Simulation summary

compound; space group; system; observed; method; remark; result
Ca2AgNi2V2O8(AsO4); P21/c; -; -; r2SCAN+U; -; bulk modulus K 102 GPa
Ti₂MoSi₂N₆; P3̄m1; -; -; DFT-r2SCAN; -; heat of formation -1.25 eV per atom
NiPtO₃(0 1 0) slab; Pna2₁; -; -; r2SCAN+U; -; surface energy per unit area 1.93 J/m^2
La₂TiO₅; P2₁/c; -; La2TiO5 (Pnma): density = 5500 kg/m³; DFT-PBEsol; -; "theoretical density 5.51 g/cm3; E_compound − E_competing phases 47 meV/atom"
CaCu₄Cd₂; I4/mmm; -; -; DFT-r2SCAN; -; "theoretical density 7.26 g/cm3; E_compound − E_competing phases 118 meV/atom; cohesive energy 2.87 eV per atom; density of states at the Fermi energy 0.37 per eV per atom"
Bi2(SeO3)2(SeO4); C2/c; -; -; DFT-HSE06; -; "computed direct band gap 5.20 eV; theoretical density 5.78 g/cm3; E_compound − E_competing phases -22 meV/atom"
Sc2Mo3O12; R-3c; (01-12) surface; -; DFT-r2SCAN; may be polar; surface energy per unit area 1.39 J/m^2
Na₄RuSi; P4/nmm; -; -; DFT-r2SCAN; -; net spin moment 0.00 μB/atom
ordered Mg₀.₅Hg₀.₅As₄; P2₁; temperature: 600, bands: hse06, carriers: electrons, doping: 19; -; phonons at Γ and the response to a field (r2SCAN); -; "static dielectric constant used in AMSET 22.2; effective polar optical phonon energy 9 meV"
PdPS; Pbcn; -; -; HSE06+D3; -; cell volume per atom 17.2 Å³ per atom
Tb₄As₃; I4̄3d; -; -; r2SCAN with the coupling to phonons; -; r2SCAN Sommerfeld coefficient 27.17 mJ/(mol K²)
Mn₇Sb₂S₁₀; C2/m; -; -; r2SCAN+rVV10; -; net spin moment 0.00 μB/atom
CdAs₂; Pna2₁; -; CdAs2 (I4122): band gap = 1.0 eV (approximate value, crystalline); DFT-HSE06; -; computed band gap Eg 1.60 eV
Ga₄Si₂As₂TeSe₃; P3m1; carriers: holes; -; PBEsol, with the gap widened to HSE06's; -; "ion-clamped dielectric constant (Eg increased to the HSE06 value) 8.8; static relative permittivity εr with the bandgap opened to match HSE06 10.5"
BiMg₂AlTe₂; P3m1; -; -; r2SCAN+rVV10; -; computed band gap Eg 1.00 eV
NbMoO₄; Pbcn; -; -; r2SCAN+U; -; "largest atomic magnetic moment 1.61 μB; μ_0M_s 0.00 T; min(E_non-FM) − EFM -205 meV per magnetic atom"
RbKBi₂O₆(1 1 0) slab; Fm3̄m; -; -; DFT-r2SCAN; -; surface energy per unit area 0.87 J/m^2
CaFe2O4-type BaLa₂O₄; -; -; -; SCAN; -; net spin moment 0.00 μB/atom
GeSiAs2; Cm; -; -; DFT-r2SCAN; -; computed direct band gap 0.85 eV
LiLu₂AgMg₈S₁₂; C2; temperature: 300; -; DFT-HSE06; -; "largest eigenvalue of the κl tensor at room temperature (HSE06 + BTE) 1.40 W/m·K; orientation-averaged phonon thermal conductivity at room temperature excluding phonon-isotope scattering (BTE with the HSE06 hybrid functional) 1.33 W/m·K; 4ph share of the total scattering rate of heat-carrying phonons at room temperature (HSE06 phonon BTE) 15.0 %; κ-weighted median phonon MFP (HSE06, BTE, 300 K) 17.1 nm; aa component of the lattice thermal conductivity tensor at room temperature (phonon Boltzmann equation, DFT-HSE06) 1.40 W/m·K; lattice thermal conductivity along the b axis at room temperature from the Boltzmann transport equation with HSE06 1.23 W/m·K"
Hf₂Si₃(1 1 1) slab; Pmmn; -; -; r2SCAN+rVV10; -; surface energy per unit area 1.89 J/m^2
delafossite CuRhO2; R-3m; -; optical gap = 1.9 eV (roughly, at an unstated temperature, by diffuse reflectance, on a powder); DFT-HSE06; -; computed band gap Eg 2.25 eV
MgHg3Te4; P-43m; temperature: 600, bands: hse06, carriers: holes, doping: 19; -; AMSET without the carriers' screening of phonons (r2SCAN's bands fitted to HSE06's, with spin-orbit coupling); -; "AMSET hole drift mobility at T = 600 K 20 cm²/(V s); AMSET-calculated p-type mobility at 600 K along the axis with the second-highest mobility 20 cm²/(V s); POP share of the total hole scattering rate at 600 K (pure crystal) 94 %; hole POP scattering rate at 600 K (undoped crystal) 153.0 per ps; hole mobility at p = 10¹⁹ cm⁻³ and 600 K (AMSET) 19 cm²/(V s); AMSET electrical conductivity at 600 K for a hole concentration of 10¹⁹ cm⁻³ 31 S/cm"
ZrV₂O₇; Pa3̄; -; optical gap = 2.05 eV (ceramic, 298 K, UV-vis absorption); DFT-HSE06; -; computed direct band gap 4.08 eV